r2SCAN0 run on BaMo2O4 (Imma, orthorhombic) (remark: doubtful: it relaxed to a cell whose proportions differ from the given one's by over 8%) finished: computed minimum vertical band gap = 3.986 eV, largest local spin magnetic moment μ_spin = 1.952 μB
BLYP run on SnGe4 (R3m), at 3 GPa finished: volume = 26.7 Å³ per atom
r2SCAN+D3(BJ) run on TaWS3Te (P3m1, trigonal), uniaxial strain ε = +2% along [1-100] finished: volume = 20.5 Å³ per atom
r2SCAN run on Sc2RuPd (P4/mmm, tetragonal) (remark: doubtful) finished: average DOS within approximately ±0.2 eV of the Fermi level = 0.275 states/eV per atom
PBEsol run on D019 Mn3Ge, +2.4% isotropic strain within the (11-20) plane finished: average DOS within approximately ±0.2 eV of the Fermi level = 1.206 states/eV per atom, DOS spin polarization near EF = 37.50 %, largest local spin magnetic moment μ_spin = 1.568 μB, strain-induced change in total energy = 13.54 meV per atom, average in-plane normal stress (+ tensile, − compressive) = 8.207 GPa [experiment: unstrained Mn3Ge (hexagonal, breathing kagome, P63/mmc): ordered moment 2.2 μB (for Mn, 10 K, polarized neutron diffraction)]
LDA run on Ir2CuAl (Fm-3m, cubic) finished: average DOS within approximately ±0.2 eV of the Fermi level = 0.941 states/eV per atom, Fermi velocity averaged over the Fermi surface = 3.830 10⁵ m/s
PBEsol run on TiSiO4 (F-43m, cubic), (001) biaxial strain, ε∥ = +3%, ε⊥ = 0 finished: strain-induced change in total energy = 25.60 meV per atom, average in-plane normal stress (+ tensile, − compressive) = 6.527 GPa
r2SCAN run on ZnNi2In (P63/mmc) finished: E_f = -0.16 eV per atom